Formula, Space group, Case, Functional, Remark, Result, experiment
Sr8PtAu, C2/m, -, LDA, -, calculated band gap 0.00 eV, -
MgZnPb2Br8, C2/m, -, r²SCAN+D3(BJ), -, calculated band gap 3.05 eV, -
NbAu2, P6/mmm, at 4 GPa, LAK, -, density of states within about 0.2 eV of the Fermi level 0.284 states/eV per atom; mean Fermi velocity 6.638 10⁵ m/s, -
CsK3Au2As2, Pm, -, MACE-MPA-0 (machine-learned potential), -, energy of formation -0.49 eV/atom, -
B2CS, I-42d, -, SCAN, -, volume 8.8 Å³/atom, -
Al3NP2, P-4m2, +1.5% uniaxial strain along [001], LAK, -, calculated smallest direct gap 0.976 eV, -
elpasolite K2NaInF6, -, -, evGW0@r²SCAN, -, calculated band gap 10.06 eV, -
Cd3Pt4Al, I4/mmm, -, PET-OMAD-S (machine-learned potential), -, elastic constant C44 65.97 GPa; Poisson's ratio (Hill average) 0.349; longitudinal speed of sound in a polycrystal 4.020 km/s; transverse speed of sound in a polycrystal 1.937 km/s; elastic Debye temperature 256.9 K, -
CoNi3Ga4Ge4, I-42m, -, r2SCAN, -, lattice constant a 5.625 Å; lattice constant c 10.88 Å; density 7.757 g/cm³; mean distance to the nearest neighbour 2.460 Å; shortest distance from Ni to its first shell of neighbours 2.459 Å; longest distance from Ni to its first shell of neighbours 2.812 Å, -
Ga2Al2PSb2As, C2, -, LDA, -, calculated band gap 0.83 eV, -
MgSe, R3m, +2% uniaxial strain along [1-100], r2SCAN, -, "energy relative to the unstrained cell 1.611 meV/atom; uniaxial stress, positive in tension 0.997 GPa", -
Ag2NiGeS4, I-4, -, PBEsol, -, net moment 0.17 μB/atom, -
LaAgO3, Ama2, on the lattice of LaCuO3, HSE06, -, mean distance to the nearest neighbour 2.026 Å; mean distance from the Ag site to its 4 nearest neighbours 1.945 Å, -
sinoite (Si2N2O), -, +1.6% biaxial strain in the (100) plane, HSE06, -, calculated smallest direct gap 6.418 eV, -
B5N2SbPAs, Cm, -, SevenNet-l3i5 (machine-learned potential), doubtful: it relaxed to a cell whose proportions differ from the given one's by over 8%, energy of formation 0.10 eV/atom, -
MoP, P-6m2, +1.5% biaxial strain in the (0001) plane, GW (G0W0 from PBE), -, calculated band gap 0.00 eV, "unstrained MoP (P-6m2): band gap 0 eV (a metal, no gap)"